Simulation summary

Formula	Symmetry	Case	Functional	Remark	Result	experimental value
SnS, doped with 10^15.8 cm⁻³ Li, grown at 400 °C with anion share 1 and 10^−2.5 bar of hydrogen, annealed at 275 °C	-	-	VASP (PBEsol with hybrid band edges)	hydrogen from H2 or its compound with the anion, whichever gives it the lower chemical potential	log10 of the p-type carrier density in 1/cm³ 18.87; log10 dopant solubility [cm^-3] 19.73; μ − μ_sat -0.657 eV	-
ZnTe (dopant: Ag, doping density: 10^16.9/cm³, growth: 620 °C at anion share 1)	-	-	VASP (PBEsol)	in holes, at the solubility limit	log10 of the doping limit per cubic centimeter 20.09	-
diamond NV⁻ colour centre with strain components of (+1.5, −0.5, 0)% at a ¹³C concentration of 1.45%	-	-	r2SCAN with core polarisation	-	Fermi contact hyperfine coupling a of ¹³C at C1 139 MHz	-
LaPd2Si	Pnma	-	r²SCAN	-	mass per unit volume 8.21 g/cm³; energy above the lowest-energy combination of other phases 17 meV/atom; cohesion energy 5.14 eV atom⁻¹; total density of states (TDOS) at E_F 0.39 per eV per atom	-
K4InCl5	I4/m	-	HSE06	-	calculated smallest direct gap 4.01 eV	-
monoclinic Ca3La8N9H2	C2/m	(001) slab, alt. termination	r2SCAN+rVV10	-	E_surf 0.90 J/m^2	-
tetragonal KIr2SiB	I4mm	(001) slab	r²SCAN	-	E_surf 0.43 J/m^2	-
L12 YPt3	Pm-3m	-	PBE	-	atomic volume 17.5 Å³ per atom	volume 16.84 Å³/atom (diffraction)
Ba2BiMgO6	Fm-3m	-	r²SCAN	-	net spin moment 0.10 μ_B/atom	-
HfO2: monoclinic HfO2 with 1 Si added, and 1 Hf and 2 O removed, in charge state +2, structure 496616	-	-	our DFT code (PBEsol)	-	E − E_start 0.34 eV	-
tetragonal Pd-Tl-Bi compound PdTlBi2	P4/nmm	-	r²SCAN	-	formation enthalpy -0.03 eV atom⁻¹	-
AlIn3As2Sb2-on-InAs stack (InAs strain −0.5%, cation-first sequence)	-	-	VASP (PBE)	positive if it keeps its carrier in the second material	valence-band offset ΔE_v -0.257 eV; conduction band edge offset 0.580 eV	-
tetragonal barium magnesium aluminum silicide Ba2MgAl4Si	P4mm	-	PBE	-	mass per unit volume 3.52 g/cm³; cohesion energy 3.25 eV atom⁻¹; total density of states (TDOS) at E_F 0.22 per eV per atom	-
BaLaCuO4	I4mm	-	PBEsol	-	atomic volume 13.7 Å³ per atom	-
ThNH	R-3m	(0001) surface	r2SCAN+rVV10	-	E_vac − E_VBM 4.36 eV	-
orthorhombic tantalum vanadium oxide TaVO5	Pnma	-	HSE06	-	calculated smallest direct gap 3.58 eV	-
Li2BaLaGe3	Cmcm	(010) surface	PBE	-	E_surf 0.68 J/m^2	-
tetragonal Ti-Au-Al compound TiAuAl2	P4/mmm	(111) slab	RPBE	on (111), nearest to Al and Ti	dissociative adsorption barrier of gas-phase N2 (RPBE) 1.07 eV; activation barrier E_a for N2(ads) dissociation calculated with the RPBE functional 1.53 eV; E_TS for N2 dissociation in RPBE 1.07 eV	-
RbGeI3	Pna21	-	r2SCAN+rVV10	-	net spin moment 0.00 μ_B/atom	-
CaSm2SnC	P4/mmm	-	r²SCAN	-	atomic volume 25.1 Å³ per atom	-
monoclinic Tl2CO3	C2/m	-	HSE06	-	calculated smallest direct gap 4.02 eV	-
tetragonal copper gallium tin selenide CuGaSnSe4	I-4	-	HSE06	-	calculated band gap E_g 1.41 eV	CuGaSnSe4 (tetragonal): band gap 1.42 eV
tetragonal Lu-Hf-Cu compound LuHfCu4	P4/mmm	-	r²SCAN	-	atomic volume 15.5 Å³ per atom	-
tetragonal osmium iridium boride OsIr2B2	I4/mmm	-	r²SCAN	-	formation enthalpy -0.02 eV atom⁻¹	-